Computed values

When WRu3Co2 in P-6m2 is calculated with r2SCAN, the E$_{f}$ is 0.21 eV/atom.
We ran r2SCAN+rVV10 on HfSnS$_{3}$Te in P3m1 and found that its a is 3.743 Å, its c-axis lattice parameter is 12.42 Å, its theoretical density is 5.742 g/cm^3 and its average nearest-neighbour interatomic distance is 2.629 Å.
When AgVO$_{3}$ in Cm is calculated with HSE06, the theoretical min. direct gap is 3.543 eV.
When MgTi2Cr in P4/mmm (on the lattice of MgTi2Mo) is calculated with PBEsol (remark: without LO-TO splitting), the highest-frequency Γ mode without LO–TO splitting is 286 1/cm.
We ran r2SCAN0 on 2H-SiC (+2.4% equibiaxial strain in (11$\bar{2}$0), other strain components zero) and found that its theoretical min. direct gap is 6.041 eV. Measurements on unstrained SiC (3C, F-43m) find a smallest direct gap of 6.0 eV (298 K).
We ran PBEsol on RbSnSb in P3m1 and found that its E$_{f}$ is -0.33 eV/atom.
We ran r2SCAN on Y2C electride in R-3m (+1.5% shear strain between [11-20] and [1-100]) and found that its minimum optical phonon frequency ω$_{min}$ at the Γ point (imaginary modes negative) is 128.6 1/cm.
We ran SevenNet-0 (machine-learned potential) on MoHfFeAl in P4mm and found that its elastic stiffness constant C$_{44}$ is 60.16 GPa, its ν$_{VRH}$ is 0.362, its longitudinal sound velocity v$_{l}$ (polycrystalline) is 4.863 km/s, its aggregate shear-wave velocity V$_{S}$ is 2.263 km/s and its Debye characteristic temperature from elastic data is 300.9 K.
When SnSi2Ge3 in Cm (+2% biaxial strain in the (001) plane, other dimensions held) is calculated with r2SCAN, the minimum optical phonon frequency ω$_{min}$ at the Γ point (imaginary modes negative) is 75.40 1/cm.
We ran LDA+SOC on Sc2InAlN4 in P3m1 and found that its electron band mass is 0.32 mₑ.
When ZrTe in P4/nmm (-2.4% (001) biaxial strain) is calculated with r2SCAN+D3(BJ) (remark: without LO-TO splitting), the highest-frequency Γ mode without LO–TO splitting is 208 1/cm.
We ran r2SCAN on Sc$_{2}$ZrTiAu$_{8}$ in I4/mmm and found that its theoretical density is 13.81 g/cm^3, its average nearest-neighbour interatomic distance is 2.873 Å, its a is 4.985 Å, its c-axis lattice parameter is 17.46 Å and its average Au-site bond length (10 nearest neighbors) is 2.893 Å.
We ran LDA on Ba$_{2}$Pd$_{2}$SiGe$_{5}$ in Amm2 (+3.6% [010]/[100] shear strain) (remark: doubtful) and found that its energy difference ΔE with respect to the unstrained lattice is 2.753 meV per atom.
When PbWO$_{4}$ in I4$_{1}$/a (keeping the CaWO$_{4}$ lattice) is calculated with HSE06, the theoretical min. direct gap is 3.865 eV. As measured, unstrained PbWO4 (I41/a) has an optical gap of 3.8 eV (Urbach fit of room-temperature absorption edge).
We ran r2SCAN on Co$_{4}$CuAgAl$_{2}$ in Cmmm (+4.5% equibiaxial strain in (001), other strain components zero) and found that its average nearest-neighbour interatomic distance is 2.599 Å, its shortest Al–X distance (X in the first shell) is 2.653 Å and its distance from Al to its farthest first-shell neighbor is 2.753 Å.
We ran HSE06 on Sn2PbSi5 in P-42m and found that its theoretical E$_{g}$ is 0.51 eV.